Simulation summary

Ta (P63/mmc), (0001) surface, 5.0 Å film by HSE -> density of states within about 0.2 eV of the Fermi energy 0.914 states/eV per atom
As4K7Ta (#31), neutral vacancy on the As sublattice (V_{As}) (6-fold site), 24-atom supercell by HSE -> theoretical largest E_g near the Fermi energy 0.452 eV, theoretical gap between the highest occupied and lowest unoccupied levels 0.400 eV, net μ_spin per cell 1 μ_B, largest on-site spin moment 0.227 μ_B [observed: undoped As4K7Ta (Pmn21): band gap 1.8 eV]
CoPt4Zn3 (#69) by GGA-PBEsol (remark: doubtful: it relaxed to a cell whose proportions differ from the given one's by over 8%) -> magnetic moment per atom 0.27 μB per atom
S2Sc2Te (#71) by r²SCAN -> hole eff. mass (directional harmonic avg.) 0.292 m_0